Calculated properties

* Mg2ZnO3 (P-3m1): DFT-PBE min. optical phonon freq. at Γ (imag. as negative) 130.5 1/cm, average high-frequency dielectric constant 3.741, isotropically averaged refractive index n(λ → ∞) 1.934, ne − no -0.019
* Sn3C2Ge (P63mc), -2.25% biaxial strain in the (0001) plane: DFT-PBEsol V/N 19 Å³ per atom
* AuSe2NbO7 (Cmcm): PBE+D3(BJ) min. optical phonon freq. at Γ (imag. as negative) -152.6 1/cm
* B4NPAs2 (R3m): DFT-PBEsol calculated E_gap 0.0 eV
* ordered Hf0.5Zr0.5Se2 (P2_1/m): DFT-PBEsol Voigt–Reuss–Hill shear modulus 33.25 GPa, Young's modulus (Voigt–Reuss–Hill average) 86.16 GPa, Hill-averaged Poisson ratio 0.296, longitudinal sound speed in the polycrystalline material 3.977 km/s, vt (polycrystal) 2.143 km/s
* Co3Bi2S2 (C2/m): WC net spin moment 0.1 μB per atom
* SrZn2Ge2 (I4/mmm), biaxial ε∥ = +2%, (001) plane: DFT-r2SCAN lattice constant a 4.474 Å, lattice parameter c 10.38 Å, D_calc 5.813 g cm⁻³, nearest-neighbor distance averaged over all atoms 2.733 Å, shortest bond length from Sr to its first coordination sphere 3.406 Å, distance from Sr to its farthest first-shell neighbor 3.426 Å; vs observed: unstrained SrZn2Ge2 (I4/mmm): a = 4.37, c = 10.61 Å
* ordered Sn0.25Ge0.25Si0.5O2 (P1), under biaxial strain of +3% in the (001) plane, other dimensions fixed: DFT-PBE E_strain 8.662 meV per atom, half-trace of the in-plane stress tensor (compression negative) 3.153 GPa
* calcite-type VBO3 (R-3c), biaxial ε∥ = +1%, (0001) plane: DFT-PBEsol V/N 9 Å³ per atom; vs observed: unstrained VBO3 (R-3c): volume 8.64 Å³/atom (diffraction)
* Ba2LaTi3O8 (P4/mmm): DFT-PBE DOS near EF (about ±0.4 eV) 0.345 states/eV per atom
* MgZnSSe (Pmm2): DFT-PBE (remark: without LO-TO splitting) highest phonon wavenumber at q = 0 (without LO–TO splitting) 331 1/cm
* Fe5Rh4Cu (P4/m): DFT-PBE net spin moment 2.0 μB per atom
* SrPd2As2 (I4/mmm), +2% biaxial strain in the (001) plane: DFT-r2SCAN lattice constant a 4.483 Å, lattice parameter c 10.12 Å, D_calc 7.355 g cm⁻³, nearest-neighbor distance averaged over all atoms 2.725 Å, shortest bond length from As to its first coordination sphere 2.554 Å, distance from As to its farthest first-shell neighbor 2.568 Å; vs observed: unstrained SrPd2As2 (ThCr2Si2-type, collapsed tetragonal, I4/mmm): a = 4.376, c = 10.167 Å (powder XRD)
* Bi3AsS3 (R3m): DFT-PBE (remark: doubtful: it includes the strain energy of another functional's geometry) ΔEf -0.1 eV/atom
* Pd5CoSi2Ge (Amm2), -1% uniaxial deformation along [100]: DFT (LDA) DOS near EF (about ±0.2 eV) 0.443 states/eV per atom
* PbZnS2 (P-6m2): rev-vdW-DF2 V/N 28 Å³ per atom
* MoSeTe (P-6m2), biaxial ε∥ = -1%, (0001) plane: rev-vdW-DF2 min. optical phonon freq. at Γ (imag. as negative) 26.80 1/cm
* CuCr4VS8 (F-43m), +3% biaxial strain in the (001) plane: DFT-PBE (remark: not the ground state) net spin moment 0.7 μB per atom
* ordered Mg0.5Hg0.5S (P-4m2): HSE06@PBE calculated E_gap 2.1 eV
* ordered Al0.5Ga0.5BP2 (P-42m): PBE0@PBE calculated minimum vertical band gap 2.057 eV
* Ba3Hf3Al2 (P-4m2), at 6 GPa: SCAN DOS near EF (about ±0.2 eV) 1.091 states/eV per atom
* ordered In0.5Al0.5N (P-6m2): DFT-r2SCAN hole effective mass (harmonic mean over directions) 0.602 m0
* Li5In4 (P-3m1), +0.8% uniaxial deformation along [11-20]: DFT-r2SCAN DOS near EF (about ±0.2 eV) 0.158 states/eV per atom, E_strain 0.006 meV per atom, uniaxial stress (+ tensile, − compressive) 0.548 GPa
* ordered W0.5Mo0.5N (P3m1), +3.6% strain along [11-20], no Poisson relaxation: DFT-PBEsol DOS near EF (about ±0.2 eV) 0.361 states/eV per atom, uniaxial stress (+ tensile, − compressive) 21.08 GPa
* ordered Ba0.5Sr0.5ZrO3 (Pmm2): DFT-r2SCAN ΔEf -3.6 eV/atom
* CaMgGe (F-43m): DFT-PBE V/N 26 Å³ per atom
* Na6Ti2MnF18 (P-3m1): PBE+U net spin moment 0.1 μB per atom
* LiMn2F7 (C2/c): PBE+U largest atomic spin magnetic moment 3.870 Bohr magnetons
* InGa3P4 (R3m), +1.6% biaxial strain in the (11-20) plane: PET-OMAD-S (machine-learned potential) V/N 22 Å³ per atom
* CuIn (P-3m1): DFT-PBE V/N 19 Å³ per atom
* hexagonal Ge2Sb2Te5: rVV10 calculated minimum vertical band gap 0.363 eV; vs observed: optical gap 0.5 eV (hexagonal)
* FeNiP2Br2 (Pm): PET-OMat-S (machine-learned potential) bulk modulus B0 48 GPa